hexagonal AgPd<sub>3</sub>Sr<sub>2</sub> [P6<sub>3</sub>/mmc, No. 194] / anisotropic Eliashberg theory in PBEsol / superconducting temperature by anisotropic Eliashberg theory 0.0 K
cubic TlK<sub>3</sub>F<sub>4</sub> [Pm-3m, No. 221] / LDA / density 4.59 g/cm³
tetragonal Sc<sub>2</sub>ON [P4/mmm, No. 123] / phonons alone in PBEsol, at 300 K / mean free path of electrons at 300 K 10.4 nm
trigonal AlYTe [P-3m1, No. 164] / r²SCAN+rVV10 / volume 30 Å³/atom
rhombohedral Ir<sub>2</sub>Li<sub>3</sub> [R-3m, No. 166] / PBEsol / formation energy -0.1 eV/atom
SmLuCuCoO6 [R3] / a learned potential, Reuss's bound at 300 K, on a structure that the potential relaxed and DFT didn't / Reuss bulk modulus at 300 K by a learned potential 149.2 GPa
tetragonal TlYb<sub>2</sub>Ge<sub>2</sub> [P4/mbm, No. 127] / PBEsol, Reuss's bound at 300 K / Reuss bulk modulus at 300 K by PBEsol 49 GPa
hexagonal CdAg<sub>4</sub>Sr [P-6m2, No. 187] / r²SCAN, from the Fermi surface / mean plasma frequency 6.15 eV
Mo2Se3S [P3m1] / r²SCAN+D4 / volume 20 Å³/atom
B32 ZnLi / r2SCAN / volume 14 Å³/atom; vs expt.: volume = 15.14 Å³/atom (diffraction)
cubic Sn<sub>2</sub>Ru [Fm-3m, No. 225] / PBE / net magnetic moment 0.0 μB/atom
MgF2 [I4/m] / HSE06 / theoretical band gap 9.4 eV; vs expt.: MgF2 (P42/mnm): band gap = 12.0 eV
trigonal Y<sub>2</sub>O<sub>2</sub>Se [P-3m1, No. 164] / r2SCAN / formation energy -3.4 eV/atom
BaPb2S3 [Imm2] / r²SCAN+rVV10 / volume 29 Å³/atom
orthorhombic KICl<sub>2</sub> [Pnnm, No. 58] / DD-RSH-CAM with spin-orbit coupling / theoretical excess of the least direct gap over the band gap by DD-RSH-CAM 0.19 eV
orthorhombic CuLa<sub>2</sub>KTeS<sub>3</sub> [Cmcm, No. 63], element: Cu / PBEsol, harmonic / root-mean-square displacement of Cu along one axis at 298 K by PBEsol 0.143 Å
tetragonal InTi [P4/mmm, No. 123] / PBEsol+Gutzwiller / mass enhancement by the Gutzwiller approximation 1.13 / electronic heat capacity coefficient γ by the Gutzwiller approximation, per formula unit 4.1 mJ/(mol K²) / root-mean-square local moment along one axis by the Gutzwiller approximation, on the most magnetic site 1.59 μB
tetragonal Ba<sub>2</sub>NF [I4<sub>1</sub>/amd, No. 141] / r2SCAN / formation energy -1.9 eV/atom
tetragonal Bi<sub>2</sub>SrLiBr [I4/mmm, No. 139] / r²SCAN+rVV10, from the optical spectrum / plasma energy of the free electrons 6.21 eV
elpasolite AlLiK<sub>2</sub>H<sub>6</sub> / r2SCAN / volume 12 Å³/atom
trigonal La<sub>4</sub>O<sub>4</sub>SeS [P-3m1, No. 164] / r2SCAN / electronic permittivity 5.02 / lowest optical vibration at Γ 61 cm⁻¹ / highest vibration at Γ, with the longitudinal shift 523 cm⁻¹
monoclinic Ti<sub>2</sub>HoKO<sub>6</sub> [C2/m, No. 12] / r2SCAN (remark: 4f levels left out) / theoretical band gap 2.6 eV
tetragonal CsHS [P4/nmm, No. 129] / r2SCAN / net magnetic moment 0.0 μB/atom
monoclinic ZnCl<sub>2</sub>O<sub>8</sub> [P2<sub>1</sub>/c, No. 14] / r²SCAN+rVV10 / net magnetic moment 0.0 μB/atom
trigonal BiMgSrH [P-3m1, No. 164] / PBEsol / volume 25 Å³/atom
cubic NiYH<sub>3</sub> [Pm-3m, No. 221] / r2SCAN / net magnetic moment 0.0 μB/atom
cubic YSr<sub>2</sub>SbO<sub>6</sub> [Fm-3m, No. 225] / r2SCAN / mean electron effective mass 0.39 m_e
ScRu2In [Fm-3m] / LDA / volume 16 Å³/atom
cubic GaK<sub>3</sub>Br<sub>4</sub> [Pm-3m, No. 221] / r²SCAN+rVV10 / volume 34 Å³/atom
ZrSn2SeS5 [P3m1], gap: HSE06, wavelength: 589, thickness: 500 / r²SCAN+rVV10 with independent particles and HSE06's gap / electronic permittivity by independent particles 8.02
tetragonal OsSrSi<sub>3</sub> [I4mm, No. 107] / PBEsol, fully quasi-harmonic / mean linear thermal expansion at 300 K in the full quasi-harmonic approximation by PBEsol 11.5 10⁻⁶/K
orthorhombic HfSi [Cmcm, No. 63] / r2SCAN / lowest plasma frequency of any direction 3.64 eV / highest plasma frequency of any direction 4.15 eV / root-mean-square Fermi velocity 6.82 10⁵ m/s / resistivity times mean free path 23.4 10⁻¹⁶ Ω m² / resistivity times mean free path, along the best axis 22.2 10⁻¹⁶ Ω m² / resistivity times mean free path, along the worst axis 25.0 10⁻¹⁶ Ω m²